fergusonite LaNbO4 (C2/c, No. 15), (001)-plane biaxial strain: +2.4%, cell clamped out of plane
functional: r2SCAN+SOC
theoretical band-gap energy: 4.48 eV
observed: LaNbO4 (C2/c): optical gap 4.35 eV (from a fit that allows for excitons, at an unstated temperature, by diffuse reflectance, on a powder)

anatase HfO2 (I41/amd), -1% uniaxial strain along [001]
functional: PBE0
theoretical band-gap energy: 6.80 eV
observed: unstrained HfO2 (phase not stated): band gap 5.8 eV (approximate value)

Si4C3Ge (P-43m)
functional: BEEF-vdW
theoretical band-gap energy: 0.00 eV

Mg4O5Zn (I4/m, No. 87), +0.5% (100) biaxial strain
functional: HSE06
theoretical band-gap energy: 5.16 eV

Al3GaO6 (Pc, No. 7), uniaxial [010] strain of -1%
functional: HSE06
theoretical band-gap energy: 6.39 eV
observed: Al3GaO6 (alloy, R-3c): band gap 7.88 eV (film, XPS energy-loss onset)

Br2O2Sr2Zn (C2/m, No. 12), at the lattice parameters of Sr2ZnO2I2
functional: r2SCAN+D3(BJ)-ATM
theoretical band-gap energy: 3.98 eV

GaIn4P4Sb (Imm2, No. 44), at 6 gigapascals
functional: N12-SX
theoretical band-gap energy: 1.37 eV

F6LiTa (C2/m, No. 12)
functional: PBEsol
theoretical band-gap energy: 6.36 eV

Pb2Se4SrTl2 (C2/m, No. 12)
functional: r2SCAN0
theoretical band-gap energy: 2.12 eV

chalcopyrite BeSiN2 (I-42d), -1.5% biaxial strain in the (100) plane
functional: HSE06
theoretical band-gap energy: 4.76 eV

K3InI4 (I4/mmm), +1% uniaxial strain along [100]
functional: HSE06
theoretical band-gap energy: 2.88 eV

chalcostibite CuS2Sb (Pnma, No. 62)
functional: r²SCAN
theoretical band-gap energy: 0.96 eV
observed: optical gap 1.5 eV (surface oxidised to antimony oxide, optical measurements)

PtNiAgAl3 (P4mm)
functional: AM05
theoretical band-gap energy: 0.00 eV

InO4ScZn (Imma, No. 74)
functional: DD-PBE0
theoretical band-gap energy: 4.71 eV

PbCd4SeTe4 (R3m)
functional: r2SCAN50
theoretical band-gap energy: 3.27 eV

Ag2STe2 (C2/m, No. 12)
functional: HSE06
theoretical band-gap energy: 0.00 eV

GaAlBAs3 (P3m1), at 7.5 GPa
functional: r²SCAN
theoretical band-gap energy: 0.76 eV

CN2O2Y2 (P-3m1, No. 164), +1.5% (0001) biaxial strain
functional: GLLB-SC
theoretical band-gap energy: 7.07 eV

In3GaTe2Se2 (Cm)
functional: HSE06+D3(BJ)
theoretical band-gap energy: 0.92 eV

BiS2 (C2/c, No. 15)
functional: r²SCAN
theoretical band-gap energy: 0.80 eV
observed: BiS2 (monoclinic high-pressure phase, C2/m): band gap 1.1 eV (powder, UV-Vis-NIR spectroscopy)

CMo2Nb (Cmcm, No. 63)
functional: HSE12s
theoretical band-gap energy: 0.00 eV

In6Sb2Se3S (Amm2)
functional: TM
theoretical band-gap energy: 0.00 eV

CSi (Imm2, No. 44), at 2 gigapascals
functional: B3LYP
theoretical band-gap energy: 1.78 eV
observed: CSi (21R) at ambient pressure: band gap 2.85 eV (4 K, indirect, exciton energy gap (exciton binding energy not added))

ZrSSe (P21/m), +0.75% biaxial strain in the (100) plane
functional: rVV10
theoretical band-gap energy: 0.51 eV
observed: unstrained ZrSSe (alloy, P-3m1): band gap 1.32 eV (optical absorption)

LaN3W (Pm, No. 6)
functional: rev-vdW-DF2
theoretical band-gap energy: 0.00 eV
observed: LaN3W (R3c): band gap 1.2 eV (powder)

Ti3NiPd2Ge3 (Amm2), +4.5% uniaxial strain along [100]
functional: HSE06
theoretical band-gap energy: 0.00 eV

I2MoO2 (Cc, No. 9), at the lattice parameters of MoO2Br2
functional: r2SCAN+rVV10
theoretical band-gap energy: 0.48 eV

Co2Ti2Y (Fmmm, No. 69)
functional: PBEsol+U+SOC
theoretical band-gap energy: 0.00 eV

AgCl6Ta (R-3, No. 148), (0001)-plane biaxial strain: +1.5%, cell clamped out of plane
functional: BEEF-vdW
theoretical band-gap energy: 2.23 eV

Ca2GeO10Si3 (P-1, No. 2)
functional: r²SCAN
theoretical band-gap energy: 5.07 eV

C3GeSi2 (P3m1, No. 156)
functional: TASK
theoretical band-gap energy: 2.17 eV

Al3As3GaSb (R3m, No. 160), uniaxial [1-100] strain of -2.4%
functional: r²SCAN
theoretical band-gap energy: 0.50 eV